| compound | space group | system | theory | remark | result | experimental value |
|---|---|---|---|---|---|---|
| Rb2CaMgBi2 | P-4m2 | neutral Ca-on-Rb antisite, 24-atom cell | vdW-DF-cx | - | calculated widest gap near the Fermi level 0.412 eV; calculated gap between filled and empty levels 0.000 eV | - |
| trigonal MgCd2SeTe2 | P3m1, trigonal | - | r2SCAN50 | - | calculated widest gap near the Fermi level 3.639 eV; calculated gap between filled and empty levels 3.639 eV | - |
| hexagonal Sr3NBi | P63/mmc, hexagonal | substitutional O on the N site (ON), 1 out of 6 | DFT-HSE06 | - | calculated widest gap near the Fermi level 0.882 eV; calculated gap between filled and empty levels 0.000 eV | undoped Sr3NBi (Pm-3m): band gap 0.89 eV (powder, diffuse reflectance) |
| chalcopyrite CuGaSe2 | I-42d, tetragonal | substitutional Ta on the Ga site (TaGa), 1 out of 10 | DD-r2SCANH | doubtful | calculated widest gap near the Fermi level 0.732 eV | undoped CuGaSe2 (chalcopyrite, I-42d): band gap 1.7 eV (298 K) |
| B1 MgSe | - | substitutional Cr on the Mg site (CrMg), 1 out of 16 | DFT-HSE06 | doubtful: the run may have ended in a false, metastable or unconverged electronic or spin state | calculated widest gap near the Fermi level 1.244 eV; calculated gap between filled and empty levels 0.533 eV | undoped MgSe (zinc blende, F-43m): band gap 4.05 eV (300 K) |
| orthorhombic Sr2CaO3 | Fddd, orthorhombic | substitutional Sc on the Ca site (ScCa), 1 out of 4 | BLYP | - | calculated widest gap near the Fermi level 3.225 eV; calculated gap between filled and empty levels 0.000 eV | - |
| triclinic Cd6SeTe5 | P1, triclinic | neutral O at an interstitial site (O_i), 24-atom host supercell | TPSSh | - | calculated widest gap near the Fermi level 1.437 eV; calculated gap between filled and empty levels 1.437 eV | - |
| ZnPS3 | - | neutral S monovacancy (VS) (site 2 of 3) in a sheet, 30-atom host supercell | HISS | - | calculated widest gap near the Fermi level 4.073 eV; calculated gap between filled and empty levels 4.073 eV | - |
| rhombohedral Cs2K2ZnSb2 | R-3m, rhombohedral | substitutional Ge on the Sb site (GeSb), 1 out of 8 | DFT-r2SCAN | - | calculated widest gap near the Fermi level 0.737 eV; calculated gap between filled and empty levels 0.000 eV | - |
| hexagonal LaLuO3 | P63/mmc, hexagonal | neutral Lu monovacancy (VLu), 30-atom host supercell | DFT-HSE06 | - | calculated widest gap near the Fermi level 2.738 eV; net spin moment of the cell 3 μB; largest spin moment on one atom 0.701 μB | undoped LaLuO3 (perovskite, Pnma): optical gap 5.6 eV |
| Hf2ZrTiS8 | P1 | - | HSE06+D3(BJ) | - | calculated widest gap near the Fermi level 1.301 eV; calculated gap between filled and empty levels 1.301 eV | - |
| Ge2OF4 | Cc | neutral F vacancy (site 1 of 4), 28-atom cell | DFT-r2SCAN | - | calculated widest gap near the Fermi level 2.475 eV; calculated gap between filled and empty levels 1.593 eV | - |
| monoclinic ordered Cd0.5Zn0.5Se | C2, monoclinic | substitutional Bi on the Se site (BiSe) (next to 1 Cd and 3 Zn), 1 out of 18 | B3LYP | doubtful: a hybrid seldom loses a moment, so this one has probably kept a false state from its start | calculated widest gap near the Fermi level 0.629 eV; calculated gap between filled and empty levels 0.000 eV; net spin moment of the cell 0.000 μB; largest spin moment on one atom 0.000 μB | undoped Cd0.5Zn0.5Se (alloy, F-43m): band gap 2.1 eV (experimental value quoted from Adachi's 2009 compilation) |
| Ag2CdSiSe4 | I-42m | Zn substituting for Cd, 1 in 4 | DFT-PBEsol | - | calculated widest gap near the Fermi level 0.258 eV; calculated gap between filled and empty levels 0.258 eV | - |
| trigonal InGeO3 | P-31m, trigonal | substitutional Al on the Ge site (AlGe), 1 out of 6 | mBJ | doubtful | calculated widest gap near the Fermi level 2.389 eV | - |
| cubic Rb2NaAlH6 | Fm-3m, cubic | - | DFT-HSE06 | - | calculated widest gap near the Fermi level 3.287 eV; calculated gap between filled and empty levels 3.287 eV | - |
| monoclinic Sc2GaAlN4 | Pm, monoclinic | - | DFT-HSE06 | - | calculated widest gap near the Fermi level 3.804 eV; calculated gap between filled and empty levels 3.804 eV | - |
| hexagonal ZnTe | P6422, hexagonal | - | DD-PBE0 | - | calculated widest gap near the Fermi level 0.993 eV; calculated gap between filled and empty levels 0.993 eV | ZnTe (phase not stated): band gap 2.26 eV (300 K, direct; zincblende and wurtzite not distinguished) |
| monoclinic Cs2GeSe4 | C2/m, monoclinic | substitutional Ba on the Cs site (BaCs) (site 2 of 2), 1 out of 12 | PBEsol+D3(BJ) | - | calculated widest gap near the Fermi level 1.264 eV; calculated gap between filled and empty levels 0.000 eV | - |
| rhombohedral ordered Mg0.375Zn0.625O | R3m, rhombohedral | substitutional Sb on the Mg site (SbMg) (site 3 of 3), 1 out of 9 | DFT-PBEsol | - | calculated widest gap near the Fermi level 1.018 eV; calculated gap between filled and empty levels 0.000 eV | - |
| orthorhombic BaTiO3 | Amm2, orthorhombic | - | GW (G0W0@r2SCAN) | - | calculated widest gap near the Fermi level 3.803 eV; calculated gap between filled and empty levels 3.803 eV | BaTiO3 (perovskite, P4mm): band gap 3.3 eV (approximate) |
| Sn2Pt2S7Te | Cm | neutral Pt-on-S antisite (site 5 of 5), 24-atom cell | B3LYP | - | calculated widest gap near the Fermi level 1.808 eV; calculated gap between filled and empty levels 1.808 eV | - |
| orthorhombic CuSiO3 | Pmma, orthorhombic | substitutional Mo on the Si site (MoSi), 1 out of 8 | DFT-HSE06 | not the ground state; doubtful | calculated widest gap near the Fermi level 1.749 eV; calculated gap between filled and empty levels 1.663 eV; net spin moment of the cell 6 μB; largest spin moment on one atom 1.429 μB | undoped CuSiO3 (dehydrated dioptase, R-3): band gap 3.52 eV (powder, 300 K, UV-VIS reflectance) |
| tetragonal Ba3In2O5Cl2 | I4/mmm, tetragonal | neutral Cl monovacancy (VCl), 24-atom host supercell | PBEsol0 | - | calculated widest gap near the Fermi level 1.493 eV; calculated gap between filled and empty levels 0.000 eV | - |